DFT results

B1WC gives Sc$_3$InAl$_2$N$_6$ [Amm2, #38] ([010] axis strained uniaxially by +2.4%) a calculated smallest direct gap of 1.859 eV. GGA-PBEsol predicts that TiZn2Ag4GeS8 [#5] has a calculated smallest direct gap of 1.308 eV. evGW0@r²SCAN predicts that C$_2$F$_6$O [P2$_1$/m, #11] has a calculated smallest direct gap of 10.58 eV. DFT-LDA predicts that Cs$_3$RbOCl$_2$ [Immm, #71] has a calculated smallest direct gap of 0.371 eV. HSE06 hybrid DFT gives Sr$_3$In$_4$O$_9$ [R32, #155] a calculated smallest direct gap of 3.023 eV. LDA (VWN) gives MnSe (manganese selenide) [P$\bar{3}$m1, #164] (ε$_{biax}$ = +1% in the (0001) plane) a calculated smallest direct gap of 1.024 eV. When MnSe (F-43m) is measured, the band gap is 3.4 eV (film). HSE06 hybrid DFT gives SnGe3Se3Te [Amm2] (+2% biaxial strain in the (100) plane) a calculated smallest direct gap of 0.765 eV, a median photon energy hν for optical transitions of 2.302 eV, an energy relative to the unstrained structure of 5.195 meV/atom and an average in-plane stress (tensile positive) of 1.683 GPa. HSE06 hybrid DFT predicts that chalcopyrite zinc tin nitride has a calculated smallest direct gap of 1.175 eV. HSE06+D3(BJ) predicts that CaAsS$_3$ [R$\bar{3}$, #148] (constrained to the CaPS$_3$ lattice) has a calculated smallest direct gap of 3.115 eV. HSE06 hybrid DFT gives Zn$_2$HfPbO$_6$ [R3, #146] (constrained to the Zn$_2$HfSnO$_6$ lattice) a calculated smallest direct gap of 2.739 eV. GW (G₀W₀@r²SCAN) predicts that cubic STO (ε$_{biax}$ = -1.2% in the (111) plane) has a calculated smallest direct gap of 3.807 eV. As measured, unstrained SrTiO3 (Pm-3m) has a smallest direct gap of 3.74 eV (photoelectrolysis quantum efficiency). HSE06+D3 gives C20H17ClN2O4 [P1] (at 8 GPa) a calculated smallest direct gap of 3.930 eV and a hole effective mass (harmonic mean over directions) of 2.033 m₀. HSE06 hybrid DFT gives Ti4N2O5 [I4cm] (on the lattice of Zr4N2O5) a calculated smallest direct gap of 2.745 eV and a hole effective mass (harmonic mean over directions) of 1.599 m₀. B3PW91 predicts that Sr$_6$SbP$_5$ [P31m, #157] (constrained to the Ca$_6$SbP$_5$ lattice) has a calculated smallest direct gap of 2.213 eV. SG4 gives thiourea (CH$_4$N$_2$S) [Pnma, #62] a calculated smallest direct gap of 3.461 eV. r2SCAN meta-GGA gives 21H-silicon carbide [P3m1, #156] (ε$_{biax}$ = -1.5% in the (0001) plane) a calculated smallest direct gap of 3.119 eV. Experimentally, unstrained SiC (cubic, F-43m) has a smallest direct gap of 6.0 eV (300 K). HSE06 hybrid DFT predicts that Pb$_5$ZnSTe$_5$ [P3m1, #156] has a calculated smallest direct gap of 1.477 eV. B1WC gives SnHg$_3$Se$_2$Te$_2$ [Cmm2, #35] a calculated smallest direct gap of 1.038 eV. DFT-LDA gives C4Br4S3 [P-1] (at 3 GPa) a calculated smallest direct gap of 1.188 eV. GGA-PBEsol predicts that Na$_4$ZnSb$_2$ [R$\bar{3}$m, #166] has a calculated smallest direct gap of 0.905 eV. HSE06 hybrid DFT gives La$_3$Cu$_3$Sb$_4$ [I$\bar{4}$3d, #220] (ε$_{biax}$ = +1.5% in the (110) plane) a calculated smallest direct gap of 0.504 eV and a median photon energy hν for optical transitions of 2.581 eV. HSE06 hybrid DFT gives AuBiS [P1, #1] a calculated smallest direct gap of 0.761 eV. B3LYP gives Sc$_2$InSbO$_6$ [R3, #146] a calculated smallest direct gap of 3.548 eV. WC gives Ga$_5$PAs$_4$ [Imm2, #44] (ε$_{biax}$ = +3% in the (001) plane) a calculated smallest direct gap of 0.276 eV. Experiment gives unstrained Ga5PAs4 (alloy, F-43m) a band gap of 1.62 eV (300 K).